First-principles data

- Mn2Fe3Al3 [Immm]: r2SCAN magnetization M 0.00 μB per atom
- spinel ZnMn2O4: r2SCAN+U max. atomic moment 3.33 μ_B, J_s 0.00 T, energy of the lowest non-ferromagnetic order relative to the ferromagnetic state -44 meV per magnetic atom
- CaVSiO5 [P21/c]: r2SCAN+U spin-spiral stabilization energy relative to the most stable collinear configuration 0.0 meV per magnetic atom, turn angle per unit length of the magnetic spiral 0 ° per nm, departure from collinearity between the closest mutually rotated neighbouring moments in the spiral 0.00 degrees, share of the cost of twisting the spins removed by exchange frustration 60 %
- calcium ferrite-type CaAl2O4 [Pnma]: r2SCAN+rVV10 B_0 209 GPa
- (0 1 0)-oriented K2NaAlP2 surface [Ibam]: r2SCAN E_surf 0.19 J/m2
- Ba3Ga2O5F2 [I4/mmm]: r2SCAN heat of formation -2.91 eV per atom
- NaSbTeO6 [P-31c]: r2SCAN B_0 67 GPa
- Au2RhIn [P4/mmm]: r2SCAN heat of formation -0.24 eV per atom
- La2SnSe [I41/amd], (001) surface: r2SCAN+rVV10 E_surf 0.72 J/m2
- CaTi2Bi2O [P4/mmm]: r2SCAN atomic volume 22.3 Å^3/atom
- SrCrF4 [I4/mcm]: r2SCAN+U theoretical direct band gap 3.26 eV
- Ti2Fe4Al3 [R-3m], j: 0.95, double counting: fixed, bands: r2scan, kelvin: 600: r2SCAN+DMFT at 600 K with J = 0.95 eV and a fixed double counting magnetic-ion share of the DMFT DOS at the gap edge where that share is smaller (0 if gapless or if a wide band sets the gap) 0.00 %
- ordered Zr0.5Ti0.5Si [Pmn21]: r2SCAN atomic volume 16.2 Å^3/atom
- fcc Ir [Fm-3m]: r2SCAN rigidity modulus 240 GPa, Young's modulus 594 GPa [expt.: shear modulus 200 GPa, Young's modulus 517 GPa]
- YInO3 [P63cm]: HSE06 magnetization M 0.00 μB per atom
- pyrochlore Sc2Si2O7, start: HSE06: G₀W₀@HSE06 lowest direct HSE06+G0W0 bandgap 7.33 eV, excess of the smallest direct quasiparticle bandgap over the fundamental one in one-shot GW from HSE06 0.11 eV
- Zr2B [R-3m]: r2SCAN crystal density 6.29 g cm⁻³, energy above the lowest-energy combination of other phases 32 meV per atom, density of states at the Fermi energy 0.53 per eV per atom
- NbFeSi [Pnma]: r2SCAN crystal density 7.06 g cm⁻³, energy above the lowest-energy combination of other phases -54 meV per atom, cohesion energy 5.82 eV per atom, density of states at the Fermi energy 0.59 per eV per atom
- InAlTeS2 [Cmc21]: HSE06+D3 theoretical direct band gap 2.07 eV, crystal density 4.57 g cm⁻³, energy above the lowest-energy combination of other phases 117 meV per atom
- nevskite (BiSe) [P-3m1]: r2SCAN+rVV10 atomic volume 30.1 Å^3/atom [expt.: BiSe (Fm-3m): volume 26.87 Å³/atom (diffraction)]
- LiCaAs [Pnma]: r2SCAN crystal density 3.30 g cm⁻³, energy above the lowest-energy combination of other phases -81 meV per atom, cohesion energy 3.41 eV per atom
- Be2Ge2As3P [C2]: DD-RSH-CAM with spin-orbit coupling theoretical DD-RSH-CAM direct–fundamental gap difference E_g,dir − E_g 0.34 eV
- CoAsS [Pmn21]: the RPA on a reaction (on r2SCAN's orbitals) RPA reaction energy for release of solid S 1.00 eV per S atom
- W [P42/mnm], no spin: r2SCAN B_0 311 GPa [expt.: W (Im-3m): bulk modulus 300 GPa (single crystal, from single-crystal elastic constants)]